First-principles data

crystal  symmetry  system  method  remark  result  experiment
C7H4Br2O  P21/m  +3% biaxial strain parallel to (010), zero out-of-plane strain  LDA  -  me* 4.46 m₀  -
stannite-type Cu2GeHgS4  -  -2% (100) biaxial strain  r2SCAN+D3(BJ)-ATM+SOC  -  volume 19.3 Å3/atom  unstrained Cu2GeHgS4 (I-42m): volume 19.84 Å³/atom (diffraction)
ordered Sn0.75Ge0.25Te  P2/c  -  SCAN+rVV10  -  volume 30.2 Å3/atom  -
B2BaO6Sc  R-3  uniaxially strained by +1% along [1-100]  r2SCAN-L  -  DOS within ~0.2 eV of EF 0.522 states/eV per atom  -
YCuZnIn2  I4mm  -  PBEsol  -  formation enthalpy -0.33 eV per atom  -
CuMgRuZn  Pmmm  +3.6% (001) biaxial strain  r²SCAN  -  lattice parameter a 3.510 Å; cell parameter along the b axis 4.130 Å; unit-cell parameter c 3.930 Å; mass density 7.412 g/cm3; average distance from each atom to its closest neighbor 2.635 Å; distance from zinc to the closest atom in its first coordination shell 2.635 Å  -
kotulskite (PdTe)  P63/mmc  -  HSE03  -  calculated bandgap energy 0.00 eV  band gap 0 eV (NiAs type, a metal, no gap)
Co2GaNi  P4/mmm  90° spiral spin structure  PBEsol  -  average distance from each atom to its closest neighbor 2.451 Å  -
As2Sc3Se  P63/mmc  -  PBEsol  -  DOS within ~0.4 eV of EF 0.310 states/eV per atom  -
GaHf2N  R-3m  -  TPSS  -  DOS within ~0.2 eV of EF 0.356 states/eV per atom; average electron speed at the Fermi level 5.257 10⁵ m/s  -
In7Pt  Fm-3m  -  r²SCAN  -  volume 23.3 Å3/atom  -
Mg3Hg3S4Te2  P3m1  -  MACE-MPA-0 (machine-learned potential)  -  C44 12.24 GPa; Poisson's ratio νH in the Hill approximation 0.361; polycrystalline longitudinal elastic wave velocity vl 3.434 km s⁻¹; transverse acoustic velocity vT in polycrystalline form 1.602 km s⁻¹; elastic-constant Debye temperature TD 176.2 K  -
CSe2  P42/mnm  -  r2SCAN+D3(BJ)  doubtful  reciprocal of the direction-averaged inverse hole effective mass 1.185 m₀  -
Ti7W5  Cmmm  -  MGGAC  -  DOS within ~0.4 eV of EF 1.283 states/eV per atom  -
CoNi3S2Se2  Cmm2  -  PBEsol+DMFT  -  largest paramagnetic-state d-shell local moment at long times 0.431 μ_B; largest instantaneous d-shell magnetic moment 1.547 μ_B; quasiparticle mass enhancement 1.438  -
Fe7Nb6  R-3m  at 8 gigapascals  PET-OMat-S (machine-learned potential)  -  volume 13.5 Å3/atom  -
AuLiO4Sr2  P4/mmm  -  r²SCAN  -  me* 1.09 m₀  -
C2ClFLa2P4  Pm  -  r²SCAN  doubtful: the gap is so narrow that the bands may be inverted  me* 0.61 m₀  -
AuCuPd4Sn4  Pm  -  r²SCAN  -  volume 18.9 Å3/atom  -
rock-salt CdO  -  uniaxially strained by +2.25% along [001]  PET-OMAD-S (machine-learned potential)  -  strain-induced change in total energy 2.502 meV/atom; uniaxial stress σ (positive in tension) 2.671 GPa  -
CoMoTaTi  F-43m  -  HSE06  -  formation enthalpy -0.13 eV per atom  -
Cd4HgO5  I4/m  -  MACE-MPA-0 (machine-learned potential)  -  formation enthalpy -0.97 eV per atom  -
Cd3STe2  Imm2  -  r2SCAN+rVV10  -  me* 0.10 m₀  -
BaBr6Ge  Fm-3m  -  PET-MAD-S 1.6 (machine-learned potential)  -  lowest ω_opt(Γ) (< 0 if imaginary) -48.17 cm⁻¹  -
FeMn5  Cm  -  PET-OMat-S (machine-learned potential)  -  incompressibility 186 GPa  -
C4Cr4Sc  I4/m  at 2 gigapascals  mTASK  -  DOS within ~0.2 eV of EF 0.670 states/eV per atom  -
Ni3PtS6  R-3  R-3 chemical order, 12% hetero-pairs  HSE03  doubtful: it includes the strain energy of another functional's geometry  energy difference ΔE with respect to the R3 ordered configuration 10.16 meV/atom  -
Ti5Cu4Al  P4/mmm  on the lattice of Ti5Ru4Al  MACE-MPA-0 (machine-learned potential)  -  C11 118.0 GPa; C12 109.7 GPa; C13 118.1 GPa; C33 119.2 GPa; C44 80.09 GPa  -
Cu6Ni  C2/m  -  EAM (force field)  -  polycrystalline shear modulus in the Voigt-Reuss-Hill approximation 54.78 GPa; VRH-averaged elastic modulus E 144.8 GPa; Poisson's ratio νH in the Hill approximation 0.322; polycrystalline longitudinal elastic wave velocity vl 4.832 km s⁻¹; transverse acoustic velocity vT in polycrystalline form 2.478 km s⁻¹; elastic-constant Debye temperature TD 364.0 K  -
CH7P7O4  Pc  +1% (100) biaxial strain  rVV10  -  volume 14.9 Å3/atom  -
Ba2O6SeZn  Fm-3m  ε = +2.4% along [001], all other strain components zero  r²SCAN  -  strain-induced change in total energy 2.842 meV/atom; uniaxial stress σ (positive in tension) 3.271 GPa  -
Mo2S6W  -  free-standing 2D crystal, biaxial in-plane strain ε = +3%  G0W0+BSE  -  binding energy of the lowest Q = 0 exciton 0.457 eV  -